{"compound": "CdBiO₂I", "space_group": "I4mm, tetragonal", "method": "SOGGA11", "mean atomic volume [Å^3/atom]": 20.2}
{"compound": "LuPt", "space_group": "Cmcm, orthorhombic", "system": "on the lattice of YPt", "method": "DFT-HSE06", "N(E) within ~0.2 eV of E_F [states/eV per atom]": 0.514, "Fermi velocity averaged over the Fermi surface [10⁵ m/s]": 6.107}
{"compound": "LiRuBr₄", "space_group": "I4̄, tetragonal", "method": "DFT-r2SCAN", "remark": "doubtful: a missing or small moment may come from starting with too little spin, or none; without LO-TO splitting", "highest-frequency Γ mode without LO–TO splitting [cm⁻¹]": 295}
{"compound": "CaInN", "space_group": "P4/nmm, tetragonal", "method": "PET-MAD-S 1.6 (machine-learned potential)", "elastic constant C44 [GPa]": 55.93, "Voigt-Reuss-Hill Poisson ratio ν_VRH": 0.244, "longitudinal sound velocity v_l (polycrystalline) [km s⁻¹]": 5.154, "transverse wave speed c_T in a polycrystalline solid [km s⁻¹]": 2.999, "elastic-constant Debye temperature T_D [K]": 375.3}
{"compound": "aluminum antimonide", "space_group": "P6₃/mmc, hexagonal", "system": "+2% biaxial strain in the (0001) plane, other dimensions held", "method": "DFT (LDA)", "N(E) within ~0.2 eV of E_F [states/eV per atom]": 0.405, "Fermi velocity averaged over the Fermi surface [10⁵ m/s]": 7.811, "direction-averaged in-plane stress σ_ip (positive for tension) [GPa]": 2.620}
{"compound": "BaSr₂NiSi₂O₈", "space_group": "P3̄m1, trigonal", "method": "DFT-HSE06", "lowest zone-center optical phonon frequency (negative if imaginary) [cm⁻¹]": 45.73}
{"compound": "Hg₂ZnSeTe₂", "space_group": "I4̄m2, tetragonal", "method": "DFT-r2SCAN", "mean atomic volume [Å^3/atom]": 31.1}
{"compound": "MgBi₂Te₄", "space_group": "R3̄m, rhombohedral", "system": "+1.2% shear strain between [0001] and [1-100]", "method": "DFT (LDA)", "strain energy [meV/atom]": 0.413, "σ_shear [GPa]": 0.356}
{"compound": "NiCu2Al", "space_group": "F-43m", "method": "r2SCAN+rVV10", "N(E) within ~0.2 eV of E_F [states/eV per atom]": 0.380, "Fermi velocity averaged over the Fermi surface [10⁵ m/s]": 8.481}
{"compound": "ZrRhNiCu", "space_group": "Pmmm", "system": "+3% uniaxial strain along [001]", "method": "WC", "N(E) within ~0.2 eV of E_F [states/eV per atom]": 0.226, "Fermi velocity averaged over the Fermi surface [10⁵ m/s]": 3.644}
{"compound": "Cu₂SnSiO₆", "space_group": "Pmm2, orthorhombic", "method": "DFT-PBEsol", "remark": "not the ground state", "magnetic moment [Bohr magnetons per atom]": 0.20}
{"compound": "In₃AlP₂As₂", "space_group": "Cmm2, orthorhombic", "method": "AK13", "computed band gap E_g [eV]": 1.70}
{"compound": "LuScV₂O₈", "space_group": "I4̄, tetragonal", "method": "DFT-PBEsol", "bulk modulus K [GPa]": 166}
{"compound": "VNi₂Sn", "space_group": "Fm3̄m, cubic", "system": "on the lattice of NbNi2Sn", "method": "PET-OMat-S (machine-learned potential)", "lowest zone-center optical phonon frequency (negative if imaginary) [cm⁻¹]": 69.98}
{"compound": "GaAlPN", "space_group": "P4̄m2, tetragonal", "method": "PET-OMAD-S (machine-learned potential)", "ΔH_f [eV/atom]": -0.53}
{"compound": "Zn₅Se₄Te", "space_group": "I4̄m2, tetragonal", "system": "+2% biaxial strain in the (100) plane, other dimensions held", "method": "DFT-PBEsol", "lowest zone-center optical phonon frequency (negative if imaginary) [cm⁻¹]": 46.82}
{"compound": "Hf₂Al", "space_group": "I4/mcm, tetragonal", "method": "r2SCAN+rVV10", "N(E) within ~0.4 eV of E_F [states/eV per atom]": 0.968}
{"compound": "MgGeP₂O₈", "space_group": "C2/m, monoclinic", "system": "+2% uniaxial strain along [001], other dimensions held", "method": "r2SCAN-L", "strain energy [meV/atom]": 1.221, "σ (uniaxial, tension positive) [GPa]": 2.495}
{"compound": "TiNbAl₂", "space_group": "P4/mmm, tetragonal", "method": "DFT-r2SCAN", "mean atomic volume [Å^3/atom]": 16.3}
{"compound": "Ti₃Ir₂Ga₃", "space_group": "P6̄2m, hexagonal", "method": "BLYP", "N(E) within ~0.2 eV of E_F [states/eV per atom]": 0.494}
{"compound": "KRb₃Sr₄Bi₄", "space_group": "I4mm, tetragonal", "system": "+1.2% biaxial strain in the (001) plane", "method": "SevenNet-0+D3(BJ) (machine-learned potential)", "remark": "doubtful: it relaxed to a cell whose proportions differ from the given one's by over 8%", "mean atomic volume [Å^3/atom]": 46.0}
{"compound": "HfTiZnIn", "space_group": "P4mm", "method": "DFT-PBEsol", "ΔH_f [eV/atom]": -0.20}
{"compound": "Na₃Li₃H₄At₂", "space_group": "C222, orthorhombic", "method": "EV93", "orientationally averaged electronic relative permittivity ε_r,∞": 3.966, "static refractive index n(0) averaged over directions": 1.991}
{"compound": "Cu₂NiPbO₄", "space_group": "P2/m, monoclinic", "method": "DFT-HSE06", "remark": "not the ground state", "maximum site-projected spin moment [μB]": 1.743}
{"compound": "Ag₂HfBr₄Cl₂", "space_group": "C2/m, monoclinic", "method": "r2SCAN+D3(BJ)", "remark": "doubtful", "hole conductivity effective mass (directional harmonic mean) [m_0]": 1.226}
{"compound": "Zn₃Cd₂In₂S₈", "space_group": "F222, orthorhombic", "method": "DFT-HSE06", "remark": "doubtful: it includes the strain energy of another functional's geometry", "ΔE_mix vs. I4̄m2 Zn₅In₂S₈ and I4̄m2 Cd₅In₂S₈ [meV/atom]": 7.108}
{"compound": "Zr2CuPdAl2", "space_group": "C2/m", "method": "DFT-r2SCAN", "spin polarization P close to the Fermi level [%]": 12.29, "highest Γ-point phonon frequency of the simulation cell [cm⁻¹]": 428.2, "maximum site-projected spin moment [μB]": 0.709}
{"compound": "alpha-NiS", "space_group": "P63/mmc", "method": "DFT-PBEsol", "remark": "without LO-TO splitting", "highest-frequency Γ mode without LO–TO splitting [cm⁻¹]": 290, "lab value": "NiS (R3m): highest zone-centre phonon = 370 cm⁻¹ (Raman)"}
{"compound": "Ni₅Si", "space_group": "Cmmm, orthorhombic", "method": "rev-vdW-DF2", "ΔH_f [eV/atom]": -0.29}
{"compound": "Nb6Cr", "space_group": "C2/m", "method": "DFT-PBEsol", "lowest zone-center optical phonon frequency (negative if imaginary) [cm⁻¹]": 96.55}
{"compound": "MnPt₂Ni₂", "space_group": "C2/m, monoclinic", "method": "DFT-PBEsol", "mean atomic volume [Å^3/atom]": 12.9}
{"compound": "Ba₄SbICl₄", "space_group": "Cm, monoclinic", "system": "+1.5% uniaxial strain along [010], other dimensions held", "method": "TPSSh", "computed band gap E_g [eV]": 2.35}